First-principles data

compound; space group; system; theory; calculated band gap [eV]; observed
GeNiPd3Si3; Pm; -; PBEsol; 0.00; -
1T-platinum diselenide; -; two-dimensional structure, 1L nanosheet; PBE+D3(BJ); 1.32; PtSe2 (1T trilayer, P-3m1): band gap = 0.0 eV (few layers, film, 3 layers, 20 K, scanning tunneling spectroscopy)
gallium(II) sulfide; P63mc; two-dimensional structure, thickness of 3 layers; HSE06@PBE; 2.60; GaS (hexagonal layered, P63/mmc): optical gap = 3.02 eV (few layers, film, 2 layers, UV-visible absorption spectroscopy)
TaNbAsP; Imm2; (100) surface, 6.7 Å film; optB88-vdW; 0.00; -